optB88-vdW run on U₃RuRh₂Sn₃ [P-6, #174], (0001)-plane biaxial strain: +0.5% finished: magnetic moment = 0.6 μB per atom
GGA-PBEsol run on CoAu₅ [Cmmm, #65] (remark: not the ground state) finished: magnetic moment = 0.3 μB per atom
SOGGA11 run on Mn₂CrGeS₆ [R3, #146], uniaxial strain ∥ [0001]: +4.5%, transverse dimensions constant finished: magnetic moment = 0.6 μB per atom
rev-vdW-DF2 run on MoTiTe₄ [P2/m, #10], lattice fixed to that of HfTiTe₄ finished: magnetic moment = 0.1 μB per atom
GGA-PBEsol run on U₃O₈ [Cmmm, #65], (010)-plane biaxial strain: +0.75% finished: magnetic moment = 0.2 μB per atom
r²SCAN run on MnTeS₂ [R-3m, #166], (0001)-plane biaxial strain: -2% finished: magnetic moment = 1.1 μB per atom
PBEsol+SOC run on ZrMnGe [I4/mmm, #139], uniaxially strained by +2.25% along [001] finished: magnetic moment = 0.6 μB per atom
LDA run on CoFe2Si [Fm-3m] finished: magnetic moment = 1.0 μB per atom; vs measured: saturation moment per atom = 1.3 μB (polycrystal, 1.8 K, SQUID saturation magnetization)
LDA run on BaInVF₆ [P3m1, #156], spiral magnetic structure, 120° turn angle finished: magnetic moment = 0.0 μB per atom
v2-sregTM run on NaFeSb₂O₆ [R3, #146], lattice fixed to that of NaFeBi₂O₆ finished: magnetic moment = 0.5 μB per atom
r²SCAN run on FeCd₂Al₃Ga₃ [P-62m, #189] finished: magnetic moment = 0.1 μB per atom
GGA-PBEsol run on Mn3CuAl4 [Pmmm], +2.4% biaxial strain in the (001) plane (remark: doubtful) finished: magnetic moment = 0.7 μB per atom